Calculated properties

- antifluorite Mg2Ge (space group Fm-3m), (311) surface, 5.8 Å film: r2SCAN mean NN distance 2.560 Å, film thickness t from the outermost nuclear positions 4.912 Å, closest atom–atom distance 2.498 Å
- indium gallium oxide (InGaO3) (space group R32): MACE-MPA-0+D3(BJ) (machine-learned potential) mean atomic volume 11.4 A^3/atom [measured: InGaO3 (P63/mmc): volume 11.42 Å³/atom (diffraction)]
- zinc gallium oxide (ZnGa2O4) (space group I41/amd), zinc-site gold, 1 in every 4 substituted: PBEsol total magnetization of the cell 0.999 μB, largest on-site spin moment 0.468 μB
- copper thallium telluride (Cu2TlTe2) (space group I4/mmm), copper-site silver, 1 in every 10 substituted: LDA (remark: doubtful: it includes the strain energy of another functional's geometry) substitutional energy 0.18 eV
- magnesium zinc sulfide (MgZn3S4) (space group P-43m): PBE max. Γ phonon freq. (computed cell) 349.2 1/cm, energy relative to the composition-weighted average of ZnS and MgS in their F-43m forms 8.346 meV per atom
- SiGeO4 (space group Cmmm), neutral silicon on the germanium site, biaxial ε∥ = -2.25% on (001) ≡ {001}_tet, 24 atoms/cell: PBEsol computed max. energy gap near EF 3.405 eV, computed energy separation between the highest filled and lowest empty states 3.405 eV
- MgGeO3 (space group C2/m), neutral germanium on the magnesium site, 30 atoms per supercell: B3LYP computed energy separation between the highest filled and lowest empty states 2.620 eV
- CdGeN2 (space group P3m1): PBEsol elastic stiffness coefficient c33 318.5 GPa, elastic stiffness coefficient c44 40.97 GPa
- La2OS2 (010) surface (space group Pnma), 8.1 Å thin film: PBEsol γ_surf 0.94 J m⁻²
- molybdenum silicide (MoSi2), film with its surfaces parallel to the (100) planes, slab thickness of about 8 Å: r2SCAN D(E) averaged from about 0.2 eV below to about 0.2 eV above EF 0.540 states/eV per atom
- Hg2PBr (space group R3m): PET-OMat-S (machine-learned potential) mean atomic volume 31.6 A^3/atom
- Ga2AsSb (space group R3m), antimony-site selenium (site 2 of 2), 1 in every 8 substituted: PBEsol (remark: doubtful) substitutional energy -0.28 eV
- Mg2SnSiN4 (space group I-4), magnesium-site copper (site 1 of 2), 1 in every 8 substituted: SevenNet-0+D3(BJ) (machine-learned potential) substitutional energy 3.48 eV
- sodium ruthenium platinum antimonide (Na4RuPtSb4) (space group P-1): revTPSS D(E) averaged from about 0.4 eV below to about 0.4 eV above EF 0.458 states/eV per atom
- Sn2Pt2S7Se (space group Cm): LDA computed minimum direct band gap 1.275 eV
- L12 Ni3Fe (space group Pm-3m), Cu substituting for Fe, 1 in 8: PBE (remark: doubtful) total magnetization of the cell 34.54 μB
- GeLuScTiO6 (space group R3): RPBE (remark: doubtful: it includes the strain energy of another functional's geometry) E_f -2.69 eV per atom
- Ge5SiC2 (space group P3m1): PBEsol D(E) averaged from about 0.4 eV below to about 0.4 eV above EF 0.134 states/eV per atom
- indium aluminum antimonide (InAlSb2) (space group R3m), neutral indium self-interstitial, 28 atoms per supercell, pure elements as reference: r2SCAN (remark: doubtful) formation energy 2.11 eV
- SnSiGe2 (space group P-4m2): LDA bulk modulus B0 69 GPa
- yttrium cobalt germanide (YCo2Ge2) (space group I4/mmm): PBEsol D(E) averaged from about 0.2 eV below to about 0.2 eV above EF 0.623 states/eV per atom
- W6MoN7 (space group P-6m2), Cl substituting for N (site 2 of 4), 14.3% Cl: AM05 D(E) averaged from about 0.4 eV below to about 0.4 eV above EF 0.491 states/eV per atom
- SnPbSi4C3Ge3 (space group Cm): PBEsol mean atomic volume 16.8 A^3/atom
- tin germanide (SnGe2) (space group C2/m), (100)-oriented surface, 6.3 Å film with H-terminated surfaces: PET-MAD-S 1.6 (machine-learned potential) surface formation energy with respect to the bulk and H2 molecules 0.516 J m⁻²
- Ba4SeS7 (space group P1): LDA mean nearest-neighbour distance of S 2.139 Å
- Mg6SeTe5 (10-10) surface (space group P-3m1), 10.7 Å thin film: PBEsol γ_surf 0.65 J m⁻²
- CdZnSiO4 (space group I212121), silicon-site indium, 1 in every 4 substituted: PBE+D3 (remark: doubtful: it includes the strain energy of another functional's geometry) substitutional energy 6.38 eV
- NbSiC2 (11-20) surface (space group P3m1), 4.8 Å thin film: PBE work function φ 4.17 eV
- HfZr2NbTi4Si8 (space group Pmm2): PET-OMat-S (machine-learned potential) max. Γ phonon freq. (computed cell) 381.5 1/cm
- Sb4Se3Te3 (space group Pm): MACE-MPA-0+D3(BJ) (machine-learned potential) (remark: without LO-TO splitting) highest Γ-point phonon frequency 187 1/cm
- copper tantalum selenide (Cu3TaSe4) (space group P-43m): PBE (remark: doubtful: it includes the strain energy of another functional's geometry) E_f -0.50 eV per atom
- TaWMo2 intermetallic (space group Fm-3m), neutral tantalum vacancy, 32 atoms per supercell, pure elements as reference: PBEsol (remark: doubtful) formation energy 4.39 eV